First-principles data

- Zn2SeTe (space group P3m1), under 2 GPa: DFT-PBEsol atomic volume 24.3 Å³ per atom
- W4FeNiB4 (space group C2/m), -1.5% (100) biaxial strain: MACE-MPA-0 (machine-learned potential) atomic volume 10.3 Å³ per atom
- Mg3ZnO4 (space group P3m1), +3% (11-20) biaxial strain: rigid-ion Morse (force field) atomic volume 12.3 Å³ per atom
- BaSrTi2O6 (space group P4/mmm): DFT-PBEsol atomic volume 12.2 Å³ per atom
- Pb3SiC2 (space group P3m1), under 0.5 GPa: DFT-PBEsol atomic volume 19.8 Å³ per atom
- PbS (space group P63mc): rev-vdW-DF2 atomic volume 27.0 Å³ per atom [measured: PbS (Fm-3m): volume = 26.06 Å³/atom (250 K, diffraction)]
- RhAgCuIn (space group Pmmm): AM05 atomic volume 15.2 Å³ per atom
- LiCuTi4S8 (space group F-43m), -2% uniaxial strain along [111]: DFT-PBE atomic volume 18.1 Å³ per atom
- Sn3S2Se (space group P-3m1): DFT-PBEsol atomic volume 24.4 Å³ per atom
- CuZn4 (space group C2/m), +2% uniaxial deformation along [100]: DFT-PBE atomic volume 14.2 Å³ per atom
- Ga7AsSb6 (space group R3m): DFT-PBE atomic volume 29.1 Å³ per atom
- Ta3Co3Ge2Si (space group P-6): MACE-MPA-0 (machine-learned potential) atomic volume 13.8 Å³ per atom